Simulation summary

Task: estimate the r²SCAN result for Al2WZr2 (space group #127) (in the Zr2WSi2 lattice).
Answer: density of states within about 0.2 eV of the Fermi energy 0.643 states/eV per atom

Task: estimate the r²SCAN result for Pt3Cr (space group #194).
Answer: density of states within about 0.2 eV of the Fermi energy 1.331 states/eV per atom, electron spin polarization in an energy window around EF 44.44 % and max. atomic spin moment ms 3.268 Bohr magnetons
Experimentally, Pt3Cr (Pm-3m) has an ordered moment of 2.88 μB (for Cr, polarized neutron diffraction).

Task: estimate the GGA-PBEsol result for AgPt8 (space group #139).
Answer: density of states within about 0.2 eV of the Fermi energy 1.130 states/eV per atom, elastic stiffness constant C11 262.1 GPa, elastic stiffness constant C12 271.2 GPa, elastic stiffness constant C13 195.2 GPa, elastic stiffness constant C33 487.9 GPa and elastic stiffness constant C44 101.8 GPa

Task: estimate the AM05 result for GaHgMn4C2 (space group #187) (spin-restricted).
Answer: density of states within about 0.2 eV of the Fermi energy 1.413 states/eV per atom

Q: What does DFT-LDA give for Hf3Ga3Al2 (space group Pmmm)?
A: The density of states within about 0.2 eV of the Fermi energy is 0.464 states/eV per atom.

Task: estimate the HSE result for Sc2FeIn4Sn2 (space group I4/mmm).
Answer: density of states within about 0.2 eV of the Fermi energy 0.320 states/eV per atom

Task: estimate the GGA-PBEsol result for CoSmSi (space group #129).
Answer: density of states within about 0.2 eV of the Fermi energy 3.163 states/eV per atom, electron spin polarization in an energy window around EF 79.35 % and max. atomic spin moment ms 5.487 Bohr magnetons

Q: What does GGA-PBEsol give for NiMnCoFe3 (space group #99) ((001) in-plane biaxial strain of +0.8%)?
A: The density of states within about 0.2 eV of the Fermi energy is 1.327 states/eV per atom, the electron spin polarization in an energy window around EF is -23.04 %, the max. atomic spin moment ms is 2.725 Bohr magnetons, the strain-induced change in total energy is 0.425 meV per atom and the average of the two in-plane principal stresses (tension taken as positive) is 1.028 GPa.

Task: estimate the GGA-PBEsol result for Al5Co4Ru (space group #123).
Answer: density of states within about 0.2 eV of the Fermi energy 0.386 states/eV per atom, isotropic shear modulus μ (Hill approximation) 124.9 GPa, E_VRH 309.3 GPa, elastic stiffness constant C11 324.6 GPa, elastic stiffness constant C12 131.0 GPa and elastic stiffness constant C13 130.6 GPa

Task: estimate the BEEF-vdW result for TaV2TiC4 (space group #10).
Answer: density of states within about 0.2 eV of the Fermi energy 0.467 states/eV per atom

Task: estimate the vdW-DF result for ZnNi6Mn (space group #123).
Answer: density of states within about 0.2 eV of the Fermi energy 0.970 states/eV per atom, electron spin polarization in an energy window around EF -18.83 % and max. atomic spin moment ms 3.083 Bohr magnetons

Q: What does r²SCAN give for Al2MoTi3 (space group #123) (under 6 GPa pressure)?
A: The density of states within about 0.2 eV of the Fermi energy is 0.605 states/eV per atom.

Q: What does rMS-RPBEl give for NiRu2GeSi2 (space group #123)?
A: The density of states within about 0.2 eV of the Fermi energy is 0.328 states/eV per atom.

Q: What does r²SCAN give for Sr2Cu3O5 (space group Cmmm) (+0.8% uniaxial strain along [100])?
A: The density of states within about 0.2 eV of the Fermi energy is 0.313 states/eV per atom, the strain-induced change in total energy is 0.467 meV per atom and the uniaxial normal stress (compression negative) is 1.502 GPa.

Task: estimate the SCAN result for MnPb2NSb (space group #123) (in the Pb2CaNSb lattice).
Answer: density of states within about 0.2 eV of the Fermi energy 0.285 states/eV per atom, electron spin polarization in an energy window around EF -50.62 % and max. atomic spin moment ms 4.448 Bohr magnetons

Task: estimate the LAK result for Ga3Se2 (space group #166).
Answer: density of states within about 0.2 eV of the Fermi energy 0.239 states/eV per atom